DFT results

Q: What does r2SCAN+rVV10 give for LaBi$_3$S$_6$ (space group Pmn2$_1$, no. 31) (remark: without LO-TO splitting)?
A: The highest zone-center phonon frequency is 308 cm⁻¹.

Q: What does DFT (r2SCAN) give for CsNaAc$_2$O$_4$ (space group P6$_3$/mmc, no. 194) (remark: without LO-TO splitting)?
A: The highest zone-center phonon frequency is 413 cm⁻¹.

Task: estimate the DFT (r2SCAN) result for Na4Sn3O8 (space group P4132) (remark: without LO-TO splitting).
Answer: highest zone-center phonon frequency 604 cm⁻¹

Q: What does r2SCAN+rVV10 give for BiSbS2I2 (space group P21/m) (remark: without LO-TO splitting)?
A: The highest zone-center phonon frequency is 321 cm⁻¹.

Task: estimate the r2SCAN+rVV10 result for KF (potassium fluoride) (space group Pm$\bar{3}$m, no. 221) (remark: without LO-TO splitting).
Answer: highest zone-center phonon frequency 178 cm⁻¹
In the lab, KF (Fm-3m) shows a highest zone-centre phonon of 185.8 cm⁻¹.

Q: What does DFT (r2SCAN) give for NdPaO4 (space group I41/amd) (remark: without LO-TO splitting)?
A: The highest zone-center phonon frequency is 638 cm⁻¹.

Task: estimate the PBEsol+U result for CuBeF4 (space group Pnma) (remark: without LO-TO splitting).
Answer: highest zone-center phonon frequency 862 cm⁻¹

Q: What does hybrid DFT (HSE06) give for Ca$_2$(CN$_2$)F$_2$ (space group P2$_1$/m, no. 11) (remark: without LO-TO splitting)?
A: The highest zone-center phonon frequency is 2093 cm⁻¹.